DFT results

| Formula | Symmetry | Case | Method | Remark | Result | measured |
|---|---|---|---|---|---|---|
| Sc2SeS2 | C2/m | temperature: 300, bands: hse06, carriers: holes, doping: 19 | perturbation theory (r²SCAN) | - | electronic dielectric constant supplied to AMSET 7.8 | - |
| Y2IrGa | P21/m | - | DFT (r2SCAN) | - | resistivity ρ at 300 K 71.0 uOhm cm | - |
| HfZr2N4 | Cmcm | - | r²SCAN with independent particles and HSE06's gap, at long wavelengths | - | long-wavelength birefringence in the independent-particle approximation 0.393; long-wavelength refractive index (IPA) 3.15 | - |
| lanthanum vanadate | No. 88 | - | r²SCAN+rVV10 | - | formation enthalpy -3.31 eV/atom | - |
| defect chalcopyrite cadmium aluminum selenide | - | - | strained cells' levels (r²SCAN, without spin-orbit coupling) | - | deformation potential E_def of the valence band 0.8 eV | - |
| B2 MnNi | - | - | DFT (r2SCAN) | - | volume 12.4 Å³ per atom | volume 13.23 Å³/atom (diffraction) |
| Mn2V3O8 | No. 12 | double counting: fixed, bands: r2scan, kelvin: 600, wavelength: 633 | r²SCAN+DMFT at 600 K with no U on the anions and a fixed double counting | as a metal, which may be false | E_g from paramagnetic DMFT optics 0.0 eV; 633 nm optical reflectivity within DMFT 22 %; DMFT absorption coefficient at 633 nm 9.3 per μm; conductivity spectral weight from 0 to 0.5 eV in DMFT, normalised to its band-theory value 26 %; solar absorptance α_s of the smooth metallic surface (DMFT) 79 %; daylight transmittance of a 10 nm film of the metal from dynamical mean-field theory 68 % | - |
| Mn2Pd5Zn | Pbam | - | DFT (r2SCAN) | - | formation enthalpy -0.50 eV/atom | - |
| BaP8 | No. 2 | (111) face | DFT (r2SCAN) | - | specific surface energy 0.56 J/m^2 | - |
| Sr4Zn3Ge | No. 12 | - | DFT (r2SCAN) | - | formation enthalpy -0.36 eV/atom | - |
| La2SiN3 | Cmce | - | HSEsol | - | net spin moment 0.00 Bohr magnetons per atom | - |
| Lu2O2S | P-3m1 | - | DFT (r2SCAN) | - | shear elastic modulus 76 GPa; Young's modulus 193 GPa | - |
| monoclinic gallium sesquisulfide | - | - | hybrid DFT (HSE06) | - | calculated minimum direct band gap 2.95 eV | band gap 2.8 eV |
| ZnAl2S4 | P-3m1 | - | HSE06+D3 | - | formation enthalpy -1.04 eV/atom | - |
| CaCu2V2O8 | P-1 | - | r²SCAN+U | - | mass density 3.98 g/cm³; energy above the lowest-energy combination of other phases 32 meV/atom | - |
| Hf2W3Re2 | I4/mmm | - | DFT (r2SCAN) | - | formation enthalpy -0.16 eV/atom | - |
| Mn2CuAl3 | No. 65 | (151) face | DFT (r2SCAN) | - | specific surface energy 1.70 J/m^2 | - |
| K2ZnS2 | No. 72 | - | DFT (r2SCAN) | - | aa component of the lattice thermal conductivity tensor at 300 K (BTE with r2SCAN force constants) 1.59 W/(m·K); b-axis κ_l at T = 300 K obtained by solving the BTE with the r²SCAN functional 1.21 W/(m·K); c-axis phonon thermal conductivity κ_ph at T = 300 K (Boltzmann transport equation, r²SCAN meta-GGA) 2.32 W/(m·K); Λ at κ_cum/κ_L = 0.5 (r2SCAN phonon BTE, 300 K) 15.2 nm; average LTC at 300 K excluding isotope scattering, from r2SCAN Boltzmann transport calculations 1.71 W/(m·K); relative weight of four-phonon processes in the scattering of heat-conducting phonons at 300 K (r2SCAN Boltzmann transport) 11.2 % | - |
| CaLaCoNbO6 | No. 7 | - | hybrid DFT (HSE06) | - | net spin moment 0.00 Bohr magnetons per atom | - |
| ZnAlSbTe | No. 160 | (01-18) face | r²SCAN+rVV10 | - | specific surface energy 0.61 J/m^2 | - |
| Pb2Cu(PO4)2 | No. 2 | temperature: 300 | Boltzmann equation in r²SCAN+U | without scattering by spins | average lattice thermal conductivity at 300 K (r2SCAN+U) 1.33 W/(m·K); κ_lat along the lowest-conductivity axis (T = 300 K, BTE, r²SCAN+U) 1.07 W/(m·K); r2SCAN+U Boltzmann-transport phonon thermal conductivity anisotropy factor (highest/lowest direction) at T = 300 K 1.70 | - |
| MgTiN2 | No. 166 | - | Meep, on r²SCAN with the gap of HSE06 | - | zone efficiency of a planar lens at 633 nm 77.9 % | - |
| alpha-LiAlO2 | R-3m | - | r²SCANh | - | formation enthalpy -3.00 eV/atom | LiAlO2 (P41212): formation enthalpy -1188 kJ/mol, or -3.079 eV/atom (298.15 K, isoperibol solution calorimetry) |
| L21 Co2FeGa | - | - | r²SCAN+DMFT at 600 K with a fixed double counting | - | relative change in resistivity for a tenfold reduction in the assumed scattering rate 8 %; paramagnetic-state power factor at 600 K from dynamical mean-field theory 1.6 μW/(cm K²); paramagnetic-state electron thermal conductivity at 600 K from dynamical mean-field theory 9.0 W/(m·K) | - |